First-principles data

We ran transition-state theory on r²SCAN+rVV10 on the reaction C5HF6O2* + H2O → Hhfac + OH* at a full inhibitor layer of hexafluoroacetylacetone (enol) (bound by Hhfac + NH2* → C5HO2F6* + NH3; 1.7 per nm²) on amorphous Si3N4 with 4.3×10¹⁴ cm⁻² NH2 and 4.3×10¹⁴ cm⁻² NH (surface cell area 1.16 nm², p = 10 Pa) (remark: this method missed its lab check on layers' densities and losses; its edge-sharing tetrahedra may be unusually reactive; one patch of a glass that a learned potential made; the slab has a lower form) and found that its Arrhenius Ea of the reaction from the adsorbed state at 250 °C is 1.10 eV, its log10 A (s⁻¹), reaction from the adsorbed state, 250 °C is 10.4, its common logarithm of the forward reaction rate coefficient (per second, from the adsorbed state) at 250 °C is -0.1, its log10 of the backward rate constant (s⁻¹) at 250 °C is -2.8, its Ea,des of the gaseous product at 250 °C (Arrhenius) is 0.78 eV and its lg(A/s⁻¹), desorption of the gaseous product, T = 250 °C is 17.2. When heavily doped InAs (F-43m) with 3.7% substitution of As by Te ([Te] = 6.6×10²⁰ cm⁻³) (periodically repeated neutral impurity, at the pure host's r2SCAN+rVV10 lattice constants, SOC not included) is calculated with r2SCAN meta-GGA (remark: the same calculation in HSE06 missed its lab check; the sampled k-points may miss some valleys), the upward shift of the absorption onset energy (pristine host, same electron density, uniform neutralising background) is 1.438 eV, the optical effective mass m*_opt of the dopant-free host with as many extra electrons and a uniform neutralizing background is 0.238 m0 and the Drude plasma frequency of the pristine host with the same electron concentration and a uniform compensating background is 1.95 eV. We ran HSE06 hybrid DFT on an O vacancy decorated with NH near the interface of amorphous HfO2 on amorphous InGaZn4O7 (0.6 Å deep in a-InGaZn4O7, measured from interface 1) (remark: one site in one model; the passivant doesn't stay bonded at the defect; this method missed its lab check) and found that its Fermi contact coupling of 14N at the atom carrying the most spin, charge state +3 is 34.9 MHz. When Mo(CH2CHCH2)Cp(CO)2 adsorbed on Mo(110) precovered with 1.7 (Cp) per nm² (1.75 nm² of surface per periodic cell) is calculated with rev-vdW-DF2 (remark: this method missed its lab check on clean surfaces; an adsorbed state may be short-lived), the binding energy to the surface (negative if bound) is -5.06 eV. When polar orthorhombic (Pca21) Hf0.5Zr0.5O2 with Ba on 6.25% of the cation sites and compensating vacancies on 3.12% of the O sites ((111) film at +2% biaxial strain, one quasi-random Hf15Zr15Ba2O62 cell, single domain, axis 1 the long one and 3 along the polarization as counted from fluorite) is calculated with r2SCAN meta-GGA (remark: not checked against measurements; the polar phase is strongly distorted), the elastic stiffness constant C44 is 71 GPa, the elastic stiffness constant C55 is 21 GPa and the elastic stiffness constant C66 is 47 GPa. We ran rev-vdW-DF2 on CH3OH adsorbed on the N termination of epsilon-TaN(10-11) (remark: this method missed its lab check on binding energies) and found that its ΔG_ads (harmonic approximation, 200 °C, 10 Pa) is -0.27 eV, its ΔG_ads (harmonic approximation, 300 °C, 10 Pa) is -0.03 eV and its ΔG_ads (harmonic approximation, 400 °C, 10 Pa) is 0.20 eV. We ran rev-vdW-DF2 on the reaction TaH(Cp)* → Ta(Cp)* + H* on Si-terminated TaSi2(10-12) (remark: this method missed its lab check) and found that its forward activation barrier from the adsorbed reactant is 0.58 eV. We ran HSE06-D3(BJ)//r²SCAN+rVV10 on the reaction [I]* + HfCp(NMe2)3 → NMe2* + [I]Hf(C5H5)(NMe2)2 (HfCp(NMe2)3 = (cyclopentadienyl)tris(dimethylamido)hafnium) at a full inhibitor layer of iodoethane (bound by EtI → C2H5* + I*; 1.7 per nm²) on a-HfO2 with a surface OH coverage of 6.7 per nm² (cell footprint 1.19 nm²) (remark: not checked against measurements; one patch of a glass that a learned potential made) and found that its final-state energy with products adsorbed, relative to reactants at infinite separation is -1.05 eV. When the reaction O-SiHCl2* + H → O-SiCl2* + H2 (hydrogen abstraction by a radical; following O-H* + SiHCl3 → O-SiHCl2* + HCl; the grafted Si is bonded to one O of the surface) on α-cristobalite SiO2(101) surface with 4.9 single silanol groups/nm² (calculated in a cell of 1.63 square nanometers) is calculated with r²SCAN+rVV10 (remark: not checked against measurements), the reaction barrier with respect to the adsorbed initial state is 0.01 eV, the ΔE‡ relative to separated reactants is -0.02 eV, the back-reaction barrier from the surface-bound products is 0.65 eV and the overall activation energy (maximum energy increase from any state to any later state, including desorption) is 0.07 eV. We ran PBE0-D3(BJ)//ωB97X-D3(BJ) on the gas-phase dissociative electron attachment e⁻ + Zn(allyl)Cl → ZnCl⁻ + allyl (remark: not checked against measurements) and found that its 0 K thermochemical threshold energy is 0.29 eV. When Ta (space group Im-3m, cubic) ([111] compression with full transverse and shear relaxation) is calculated with r2SCAN meta-GGA (remark: past the first instability in r2SCAN), the minimum Ta–Ta distance at maximum stress among atoms that are neighbors in the unstrained crystal is 2 Å and the length of the longest original Ta–Ta bond at the stress maximum is 3.28 Å. When vacancy-compensated Mn-doped Pca2₁ HfO2, Mn on 6.25% of cation sites and vacancies on 3.12% of O sites (no applied stress, random alloy modelled by one Hf30Mn2O62 SQS, single-domain, axis convention: 1 the longest axis, 3 parallel to P on the fluorite-referenced branch) is calculated with DFT (PBEsol) (remark: not checked against measurements), the piezoelectric coefficient e33 is -1.15 C/m², the piezoelectric coefficient e31 is -1.38 C/m², the piezoelectric coefficient e32 is -1.36 C/m², the piezoelectric coefficient e15 is -0.20 C/m² and the piezoelectric coefficient e24 is 0.56 C/m². When the reaction Ru(dmbd)(CO)2* + H2 → Ru(dmbd)(CO)2(H2) (which leaves the surface) on a-TiO2 with 4.1 OH groups per nm² after chemisorption of Ru(DMBD)(CO)3 as Ru(DMBD)(CO)2* with loss of CO (cell footprint 1.46 nm²) is calculated with HSE06-D3(BJ)//r²SCAN+rVV10 (remark: not checked against measurements; one patch of a glass that a learned potential made), the reaction barrier from the adsorbed state is 0.70 eV, the apparent barrier (transition state vs. separated reactants) is 0.41 eV, the final-state energy with products adsorbed, relative to reactants at infinite separation is -0.26 eV, the ΔE_rxn (separated reactants → separated products) is 0.66 eV and the desorption energy E_des of the gas-phase product is 0.92 eV. We ran r2SCAN meta-GGA on CoCaSi (space group P4/nmm, tetragonal) (remark: without dispersion, so weakly bound layers or chains may lie too far apart) and found that its unit cell dimension a is 3.866 Å and its lattice parameter c is 7.670 Å. As measured, it has a = 3.977, c = 7.089 Å (X-ray diffraction). We ran RPBE on an O vacancy near the interface of SiO2 on Si0.75Ge0.25(001) strained to Si (5.7 Å into the amorphous SiO2 from interface 1, total charge 0, reaction: Si-Si + H2 → Si-H + H-Si) (remark: one path at one site in one model; not checked against measurements) and found that its ETS − EIS is 1.75 eV, its reverse energy barrier is 2.89 eV and its energy change of the reaction (products minus reactants) is -1.14 eV. We ran r²SCAN+rVV10 on AlN, layered hexagonal, buckling suppressed by constraint, Lu dopant on 25% of cation sites (zero stress, one Al36Lu12N48 special quasirandom structure (SQS)) (remark: not checked against measurements) and found that its a-axis length is 3.432 Å and its lattice constant c is 4.378 Å. We ran r²SCAN+rVV10 on anatase-type TiO2 with Hf occupying 1 of the Ti sites in 8 formula units ((101) layer biaxially strained by 0%, P-42m space group) (remark: not checked against measurements) and found that its strain energy referenced to the fully relaxed, stress-free cell is 0.0 meV per formula unit and its avg. in-plane stress (tensile +, compressive −) is 0.0 GPa. We ran CCSD(T)//PBE0-D3(BJ) on the gas-phase reaction Ru(allyl)2(CO)2 + NH3 → Ru(allyl)(NH2)(CO)2 + propene (remark: not checked against measurements; the saddle lies below the separated products; the barrier from the reactants' complex may be much higher) and found that its enthalpy of activation, ΔH‡, at T = 298 K for a single step, with separated reactants as the zero of enthalpy is 76.8 kJ/mol. We ran DD-RSH-CAM on Br on the O site in GaInZnO4 (space group R3m, rhombohedral) (Wyckoff 3a site, coordinated by 1 Ga and 3 Zn, mean neighbour distance 1.98 Å) and found that its d_min(Br–Zn), q = +1 is 2.40 Å and its Δr(Br) from the lattice site, q = +1 is 0.32 Å. When gaseous CH3CF2 (name: 1,1-difluoroethyl radical) is calculated with ωB97M-V//ωB97X-D3(BJ) (remark: not checked against measurements), the first vertical ionization energy is 9.06 eV and the VDE (anion) is 1.71 eV. When S substituting for Se at the (111) coherent twin boundary in ZnSe (space group F-43m, cubic) (twinned by rotation, not reflection, net charge 0) is calculated with r2SCAN meta-GGA (remark: not checked against measurements), the segregation energy at the site closest to the fault plane (negative = bound) is 0.002 eV, the ΔE_seg (most favorable site near the fault, negative = segregation favored) is 0.000 eV and the change in fault energy per 1% of sites, estimated for a dilute random solid solution is 0.0 mJ/m². When migration of the Ar interstitial in zinc-blende Si0.5Ge0.5 (an ordered alloy, path: the lowest for long-range travel, charge 0) is calculated with HSE06 hybrid DFT (remark: not checked against measurements), the minimum eigenvalue of ΔPij = Pij(saddle) − ⟨Pij(ground state)⟩, averaged over orientations, P being the elastic dipole tensor (positive for expansion) is -13.2 eV, the middle principal value of the elastic dipole difference between the transition state and the orientational average of the ground state, positive for expansion is 8.1 eV and the maximum eigenvalue of the elastic dipole difference P_saddle − ⟨Pgs⟩, with ⟨ ⟩ the average over orientations (positive = expansive) is 8.1 eV. When c-CCCH(O)CHCH/Ru(10-11) is calculated with RPBE//rev-vdW-DF2 (remark: the same calculation in rev-vdW-DF2 missed its lab check), the E_form (ref. H2O(g), CH4(g), H2(g)) is 7.55 eV. When gaseous AlMe2(CF3) (name: dimethyl(trifluoromethyl)aluminium) is calculated with binary-encounter-Bethe (BEB) theory on Hartree-Fock orbitals with an ωB97M-V threshold (remark: not checked against measurements), the σ_ion (total, electron impact, 12 eV) is 0.173 Å², the σ_ion (total, electron impact, 15 eV) is 0.769 Å², the σ_ion (total, electron impact, 20 eV) is 3.06 Å², the σ_ion (total, electron impact, 30 eV) is 7.12 Å², the σ_ion (total, electron impact, 50 eV) is 11.0 Å² and the σ_ion (total, electron impact, 70 eV) is 12.2 Å². When yttrium and niobium co-doped tetragonal-phase HfO2 (P42/nmc), at 6.25% and 6.25% of cation sites, respectively (0% biaxial strain relative to the polar phase's (001) plane, lowest-energy orientation for this phase, one Hf28Y2Nb2O64 SQS cell) is calculated with r²SCAN+rVV10 (remark: the tetragonal cell is distorted, and is tetragonal only on average), the effective CN of Y is 7.6, the average bond length of Y is 2.300 Å, the effective CN of Hf is 6.5, the average bond length of Hf is 2.128 Å, the effective CN of Nb is 4.3 and the average bond length of Nb is 1.913 Å. We ran HSE06 hybrid DFT on interstitial W in Ta3N5 (space group Cmcm) (remark: this charge state isn't settled) and found that its d_min(W–N), q = +6 is 1.97 Å, its d_min(W–N), q = +5 is 2.11 Å, its d_min(W–N), q = +4 is 2.14 Å and its d_min(W–N), q = +2 is 2.17 Å. When the reaction ZrCl4 → ZrCl3* + Cl* (dissociative adsorption) on bare Si(100), with buckled dimers (p(2×2)) (calculated in a cell of 1.18 square nanometers) is calculated with r²SCAN+rVV10 (remark: its k-points omit Γ, so the gap may be too wide), the highest occupied level of the slab relative to the vacuum level before the reaction is -5.35 eV and the vacuum-referenced LUMO level of the slab prior to the reaction is -4.90 eV. We ran r²SCAN+rVV10//rev-vdW-DF2 on the reaction SiN(CH3)2* → N(CH3)2* + Si* on Si-terminated hexagonal MoSi2(10-11) (remark: not checked against measurements) and found that its ΔE of reaction with adsorbates at infinite separation is -0.04 eV. We ran r2SCAN meta-GGA on a Zn atom (with a share of the trapped electrons; neighbours O at 1.95, 1.99 and 2.17 Å; nearest metal Zn at 2.49 Å; 1.84 Å from the defect) at an O vacancy (charge 0; the missing O was bonded to 4 Zn; nearest metals Zn at 1.5 Å, Zn at 1.5 Å, Zn at 1.8 Å, Ga at 2.9 Å and Zn at 3.0 Å) in amorphous Ga-Zn oxide (Ga:Zn = 1:2) (remark: such values missed their lab check; a learned potential made the glass) and found that its nuclear quadrupole coupling constant C_Q of ⁶⁷Zn is 21.7 MHz and its ηQ is 0.24. When the reaction Si-O + H2O → Si-OH + H-O of one molecule with one Si-O bond in HfSiO4 with an amorphous structure (single site picked for low TS energy, d(Si–O) = 1.59 Å, attacked Si coordination 4 O, leaving O coordination 1 Si + 1 Hf, ∠Si–O–Hf = 117°) is calculated with r²SCAN+rVV10 (remark: a learned potential made the glass; other bonds change too; the attacked bond doesn't fully break), the change in zero-point energy from the isolated gas molecule and empty glass to the transition state is 0.10 eV and the zero-point vibrational energy correction to the reaction energy (isolated molecule and bare glass as reactants) is 0.13 eV. We ran harmonic transition-state theory on RPBE//rev-vdW-DF2 on HCl* dissociation to Cl* and H* on the Si-terminated Mo5Si3(110) surface and found that its log10 of the forward rate constant in s⁻¹ at 200 °C is 9.9, its log10 of the forward rate constant in s⁻¹ at 300 °C is 10.3, its log10 of the forward rate constant in s⁻¹ at 400 °C is 10.5, its log10 of the site-normalized backward rate constant in s⁻¹ at unit coverages, 300 °C is -1.8 and its log10 of the probability of reaction per surface impingement from the gas at 300 °C is -4.0. When the RP-type layered perovskite Ca2SnO4 (stress-free, space group Pbca, the ideal Ruddlesden-Popper cell's axes a ≤ b) is calculated with DFT-LDA (remark: the same calculation in PBEsol on the r2SCAN+rVV10 structure missed its lab check), the optical dielectric constant along the a axis is 3.96, the high-frequency dielectric constant along b is 3.96 and the ε∞ along c is 3.86.